AlN in F-43m by MS-B86bl → calculated E<sub>g</sub>^dir 4.397 eV; vs lab value: AlN (F-43m): smallest direct gap 5.93 eV (film, spectroscopic ellipsometry)
LaScO3 in P-6m2 by PBE0 → calculated E<sub>g</sub>^dir 4.113 eV; vs lab value: LaScO3 (Pnma): band gap 6.0 eV (onset of optical conductivity)
BaZnOS in P3m1 by HISS+SOC → calculated E<sub>g</sub>^dir 4.113 eV
monoclinic NaC<sub>2</sub>O<sub>2</sub> in No. 12 by evGW0@r2SCAN → calculated E<sub>g</sub>^dir 5.286 eV
Zn3InAlS6 in R3m, on the lattice of Zn3GaAlS6 by HSE06+D3(BJ) → calculated E<sub>g</sub>^dir 1.166 eV
tetragonal SrTiO<sub>3</sub> in No. 140, under +1.2% shear between [110] and [001] by PBEsol → calculated E<sub>g</sub>^dir 1.973 eV; vs lab value: unstrained SrTiO3 (perovskite, I4/mcm): band gap 3.26 eV (single crystal, 3 K, optical absorption)
rock-salt MgSe in No. 225, under +3.6% shear between [110] and [001] by evGW@r2SCAN → calculated E<sub>g</sub>^dir 4.296 eV; vs lab value: unstrained MgSe (zinc blende, F-43m): band gap 4.05 eV (300 K)
MnAlSi in Pnma by HSE06 → calculated E<sub>g</sub>^dir 2.265 eV
tetragonal Ba<sub>2</sub>HgTe<sub>2</sub>F<sub>2</sub> in No. 115 by HSE06 → calculated E<sub>g</sub>^dir 1.883 eV
tetragonal LaNbO<sub>4</sub> in No. 125 by TPSS → calculated E<sub>g</sub>^dir 4.014 eV; vs lab value: LaNbO4 (C2/c): optical gap 4.35 eV (from a fit that allows for excitons, at an unstated temperature, by diffuse reflectance, on a powder)
tetragonal Ga<sub>6</sub>PAs<sub>5</sub> in No. 115, at the lattice parameters of Al<sub>6</sub>PAs<sub>5</sub> by HSE06 → calculated E<sub>g</sub>^dir 1.534 eV
rhombohedral CsScO<sub>2</sub> in No. 166 by HSE06 → calculated E<sub>g</sub>^dir 4.064 eV
rhombohedral AsGa<sub>3</sub>N<sub>4</sub> in No. 160, at the lattice parameters of InGa<sub>3</sub>N<sub>4</sub> by HSE06 → calculated E<sub>g</sub>^dir 0.947 eV
orthorhombic CdZnSeTe in No. 25, biaxially strained by +3% in the (001) plane, cell otherwise fixed by PBEsol → calculated E<sub>g</sub>^dir 0.382 eV
Sn4SeTe3 in R-3m by LC-ωPBE → calculated E<sub>g</sub>^dir 3.352 eV
tetragonal Be<sub>2</sub>SnSiAs<sub>4</sub> in No. 82, biaxially strained by +1.6% in the (110) plane, cell otherwise fixed by r2SCAN+rVV10 → calculated E<sub>g</sub>^dir 1.281 eV
tetragonal GaBP<sub>2</sub> in No. 115, [001] axis strained uniaxially by +1% by PBEsol+D3 → calculated E<sub>g</sub>^dir 0.734 eV
monoclinic Ba<sub>2</sub>LaNbO<sub>6</sub> in No. 12, [010] axis strained uniaxially by +1% by PBEsol → calculated E<sub>g</sub>^dir 3.261 eV
trigonal HgZn<sub>3</sub>SeTe<sub>3</sub> in No. 156 by r²SCAN → calculated E<sub>g</sub>^dir 0.267 eV
cubic BaLa<sub>2</sub>Se<sub>4</sub> in No. 227 by PBEsol+D3 → calculated E<sub>g</sub>^dir 2.361 eV
monoclinic Mg<sub>2</sub>NiN<sub>2</sub> in No. 12 by HSE06 (remark: doubtful) → calculated E<sub>g</sub>^dir 1.025 eV
trigonal AlIn<sub>6</sub>GaN<sub>8</sub> in No. 156 by r²SCAN → calculated E<sub>g</sub>^dir 0.398 eV
RbBaBi in P4/nmm by r²SCAN → calculated E<sub>g</sub>^dir 0.962 eV
trigonal MoCl<sub>6</sub> in No. 162 by rVV10 → calculated E<sub>g</sub>^dir 0.873 eV